{"compound": "rhombohedral CdTiO3", "method": "HSE06", "calculated least direct gap [eV]": 4.75, "density [g/cm³]": 5.87, "energy above competing phases [meV/atom]": -20, "observed": "density = 5.8 g/cm³ (ilmenite); CdTiO3 (R-3): band gap = 3.98 eV (film, 125.07 nm, UV-Vis transmission)"}
{"compound": "tetragonal SrMgAsF", "space_group": "P4/nmm", "method": "HSE06", "calculated least direct gap [eV]": 2.16}
{"compound": "monoclinic tin telluride Sn2Te5", "space_group": "C2/m", "method": "HSE06", "calculated least direct gap [eV]": 0.81}
{"compound": "tetragonal ordered AlAs0.5P0.5", "space_group": "P-4m2", "method": "HSE06", "calculated least direct gap [eV]": 2.13, "calculated band gap with spin-orbit coupling [eV]": 1.82, "density [g/cm³]": 3.06, "energy above competing phases [meV/atom]": 8}
{"compound": "Ba2PI", "space_group": "R-3m", "method": "HSE06", "calculated least direct gap [eV]": 1.98, "calculated band gap with spin-orbit coupling [eV]": 1.95}
{"compound": "tetragonal mercury aluminum telluride HgAl2Te4", "space_group": "I-4", "method": "HSE06", "calculated least direct gap [eV]": 1.93, "calculated band gap with spin-orbit coupling [eV]": 1.64, "density [g/cm³]": 5.52, "energy above competing phases [meV/atom]": -19, "observed": "density = 5.81 g/cm³ (defect chalcopyrite, structure assignment uncertain)"}
{"compound": "tetragonal NiTiTeO6", "space_group": "P4_2nm", "method": "HSE06", "calculated least direct gap [eV]": 3.82, "density [g/cm³]": 5.72, "energy above competing phases [meV/atom]": -19}
{"compound": "tetragonal La2O2Te", "space_group": "I4/mmm", "method": "HSE06", "calculated least direct gap [eV]": 3.07}
{"compound": "kesterite Ag2ZnGeS4", "space_group": "I-4", "method": "HSE06", "calculated least direct gap [eV]": 2.15, "observed": "Ag2ZnGeS4 (tetragonal, I-42m): band gap = 2.5 eV"}
{"compound": "tetragonal Ag2CdSiO4", "space_group": "I-4", "method": "HSE06", "calculated least direct gap [eV]": 2.23, "calculated band gap with spin-orbit coupling [eV]": 1.24}
{"compound": "hexagonal LiZnSb", "space_group": "P6_3mc", "method": "HSE06", "calculated least direct gap [eV]": 1.06, "calculated band gap with spin-orbit coupling [eV]": 0.79}
{"compound": "HgTeO3", "space_group": "P-1", "method": "r2SCANh", "calculated least direct gap [eV]": 3.68, "density [g/cm³]": 7.90, "energy above competing phases [meV/atom]": 15, "observed": "HgTeO3 (phase not stated): density = 7.66 g/cm³"}
{"compound": "orthorhombic calcium praseodymium aluminum oxide CaPrAlO4", "space_group": "Cmcm", "method": "HSE06", "remark": "4f levels left out", "calculated least direct gap [eV]": 4.66, "calculated band gap with spin-orbit coupling [eV]": 4.65}
{"compound": "trigonal SrGe4O9", "space_group": "P321", "method": "HSEsol", "calculated least direct gap [eV]": 5.36, "density [g/cm³]": 4.98, "energy above competing phases [meV/atom]": 3}
{"compound": "Pr3CBr5", "space_group": "P-1", "method": "HSE06", "remark": "4f levels left out", "calculated least direct gap [eV]": 0.93, "calculated band gap with spin-orbit coupling [eV]": 0.87}
{"compound": "triclinic lanthanum molybdenum oxide La2Mo2O9", "space_group": "P1", "method": "HSE06", "calculated least direct gap [eV]": 4.16}
{"compound": "Mg4(CN2)N2", "space_group": "Pnma", "method": "HSE06", "calculated least direct gap [eV]": 3.23}
{"compound": "orthorhombic BiTaO4", "method": "r2SCAN", "calculated least direct gap [eV]": 3.57, "observed": "BiTaO4 (P-1): band gap = 2.77 eV (powder, UV-visible diffuse reflectance)"}
{"compound": "triclinic V7(PO4)6", "space_group": "P-1", "method": "r2SCAN+U", "calculated least direct gap [eV]": 0.29}
{"compound": "monoclinic Ag2ZnSiO4", "space_group": "Pc", "method": "HSE06", "calculated least direct gap [eV]": 2.33}
{"compound": "Na2MgGeO4", "space_group": "I-4", "method": "HSE06", "calculated least direct gap [eV]": 5.34, "calculated band gap with spin-orbit coupling [eV]": 5.22, "density [g/cm³]": 3.23, "energy above competing phases [meV/atom]": 17}
{"compound": "orthorhombic AgSbTe", "space_group": "Pnma", "method": "HSE06", "calculated least direct gap [eV]": 0.14}
{"compound": "tetragonal cadmium indium tin arsenide CdIn2SnAs4", "space_group": "I-42m", "method": "HSE06", "calculated least direct gap [eV]": 0.34, "calculated band gap with spin-orbit coupling [eV]": 0.24}
{"compound": "orthorhombic copper magnesium indium telluride CuMgInTe3", "space_group": "C222_1", "method": "HSE06", "calculated least direct gap [eV]": 1.50}